At the r2SCAN meta-GGA level, LuNi in Pnma shows a bulk modulus B of 96 GPa. According to r2SCAN+D4, the (0001) surface of AlTiTeSe2Cl in P-3m1 has a surface energy γ of 0.1 J m⁻². Experimentally, Sr2PbO4 (Pbam) has a formation enthalpy of -1565 kJ/mol (powder, 298.15 K, isoperibol solution calorimetry in 6M HCl). At the DFT (PBEsol) level, Sr2PbO4 in Pbam shows a heat of formation of -2.1 eV atom⁻¹. According to r2SCAN0, SbB4As3O16 in I-4 has a magnetization M of 0.0 μ_B/atom. In experiments on K2C2O4·H2O (C2/c), the formation enthalpy is -1646 kJ/mol for K2C2H2O5, or -1.551 eV/atom (powder, 298.15 K, solution calorimetry). At the r2SCAN meta-GGA level, K2C2O4·H2O in C2/c shows a heat of formation of -1.5 eV atom⁻¹. At the r2SCAN+D4 level, La7O8Te2 in I4mm shows a heat of formation of -3.4 eV atom⁻¹. According to r2SCAN meta-GGA, MgB2C2 in Pnnm has a crystallographic density Dx of 2.54 g/cm³, an E_compound − E_competing phases of -108 meV per atom and an atomisation energy per atom of 6.08 eV atom⁻¹. According to r2SCAN meta-GGA, K3AlO3 in C2/m has a heat of formation of -2.2 eV atom⁻¹. At the r2SCAN meta-GGA level, LiPtSb2 (10-11) in P-3m1 shows a surface energy γ of 0.7 J m⁻². According to r2SCAN+rVV10, CsBaTa3Ru8In2Sn5 in Pmm2 has an E_compound − E_competing phases of 81 meV per atom. At the derived from HSE06, and from the study of a defect (r2SCAN, against HSE06's band edges) level, the H interstitial in NaGa5O8 in P4332 shows a ΔEf(H⁺) for EF at the donor level of hydrogen of 2.31 eV. According to r2SCAN meta-GGA, NiCuSb2 in P-3m1 has a heat of formation of -0.1 eV atom⁻¹. At the r2SCAN+U level, CuBe4CoO6 in P63/mmc shows a heat of formation of -2.4 eV atom⁻¹. At the r2SCAN+rVV10 level, Cu2AuTaTe4 in P-42m shows a G-modulus of 22 GPa and an E of 56 GPa. At the HSE06 hybrid DFT level, BiCuBr4 in I41/a shows a calculated VBM–CBM gap of 2.4 eV. According to vdW-DF3-opt2, Ga(OH)2F in P-1 has a crystallographic density Dx of 4.06 g/cm³ and an E_compound − E_competing phases of 10 meV per atom. At the r2SCAN+rVV10 level, LiGe in P42/n shows a heat of formation of -0.1 eV atom⁻¹. At the r2SCAN meta-GGA level, neodymium iridate (131) in Cmc21 (remark: perhaps lowered by a distortion) shows a surface energy γ of 0.9 J m⁻². According to r2SCAN+rVV10, GeSi3C4 (100) in I-42m has an ionization energy of 5.6 eV. According to a Pourbaix diagram (r2SCAN, with tabulated energies of ions and oxides), Mg2SeS in Pmmn (pH: 7) has a ΔG_pbx (pH 7, 1.23 V) of 4.23 eV atom⁻¹, a proportion of atoms other than O and H forming aqueous or gaseous species at 1.23 V and pH 7 of 100 % and a volume ratio of oxygen-containing solid products to the parent phase at pH 7 and 1.23 V of 0.0. According to r2SCAN+rVV10, AgHIF in Cmc21 has a calculated VBM–CBM gap of 2.2 eV. At the r2SCAN+rVV10 level, Cs3Hf12N16 in R32 shows an average volume per atom of 15 Å3/atom. According to r2SCAN+rVV10, Cs2Ba2SrO4 in C2/m has a magnetization M of 0.0 μ_B/atom. According to r2SCAN meta-GGA, Sr5Si2N6 in C2/m has an average volume per atom of 17 Å3/atom.